We ran PBEsol on magnesia in F-43m and found that its static k value is 5.9. As measured, MgO (cubic, Fm-3m) has a static permittivity of 10.
When GeHf5N8 in I-4 is calculated with PBE, the static k value is 14.4.
We ran PBEsol on YAlO3 in R-3c (+1% biaxial strain in the (0001) plane) (remark: doubtful) and found that its static k value is 50.0. Measurements on unstrained YAlO3 (orthorhombic, Pnma) find a static permittivity of 16 (at 1 MHz).
When Mg5ZnO6 in P2/m (strained +2.25% in shear between [001] and [100]) is calculated with PBE, the static k value is 12.9.
When rock-salt RbF in Fm-3m is calculated with RPBE, the static k value is 9.3. In the lab, RbF (Fm-3m) shows a static permittivity of 6.48 (293 K).
When aluminium nitride in F-43m (at 3 GPa) is calculated with r²SCAN, the static k value is 7.9. Experiment gives AlN (F-43m) a static permittivity of 8.07 (film, from the ellipsometric dielectric function).
We ran r²SCAN on Ga2PAs in Pmn2_1 (biaxially strained by +2% in the (001) plane, cell otherwise fixed) (remark: doubtful) and found that its static k value is 13.1.
When 3C-carborundum in F-43m is calculated with PBEsol, the static k value is 10.4. Experiment gives it a static permittivity of 9.7 (3C, 300 K).
We ran PBEsol on magnesium dibromide in P4_2/mnm and found that its static k value is 9.6.
We ran PBEsol on coesite (SiO2) in C2/c and found that its static k value is 5.3. In the lab, SiO2 (amorphous) shows a static permittivity of 3.9 (298 K).
When ZrTiCo2Sb2 in P-4m2 is calculated with BLYP (remark: doubtful), the static k value is 33.2.
We ran PBE on CuSbOS in R3m (at 2 GPa) and found that its static k value is 22.4.
We ran PBEsol on Zn2SeS in P3m1 (+1% [11-20] uniaxial strain) and found that its static k value is 9.5.
When spinel trizirconium tetranitride is calculated with PBEsol (remark: doubtful), the static k value is 110.3. Experiment gives Zr3N4 (amorphous) a static permittivity of 36 (film, grown by atomic layer deposition).
We ran PBE+D3(BJ) on WMoS4 in P-6m2 (+1.5% isotropic strain within the (0001) plane) and found that its static k value is 12.5.
We ran PBE on TiSiC2 in P6_3mc (-3% [0001] uniaxial strain) and found that its static k value is 18.9.
When GeO2 in P43212 is calculated with PBE, the static k value is 5.7. As measured, GeO2 (phase not stated) has a static permittivity of 7.44 (in the basal plane, 298 K, infrared).
We ran PBE on HfTiZr2O8 in I-42m and found that its static k value is 38.7.
We ran PBEsol+D3(BJ)-ATM on calcite-type cadmium(II) carbonate and found that its static k value is 10.4.
We ran r²SCAN on YSc4InN6 in Cm (+2.4% shear strain between [010] and [001]) and found that its static k value is 52.4.
When hexagonal dilithium peroxide (under uniaxial strain of +1% in the [11-20] direction, other dimensions fixed) is calculated with PBEsol, the static k value is 9.2.
We ran PBEsol on InAlCdO4 in R3m (using the InAlZnO4 cell parameters) and found that its static k value is 9.3.
When GaSc3O6 in R-3 (at 12 GPa) is calculated with r²SCAN, the static k value is 15.0.
When NaScO2 in I4_1/amd is calculated with PBEsol (remark: doubtful), the static k value is 42.0.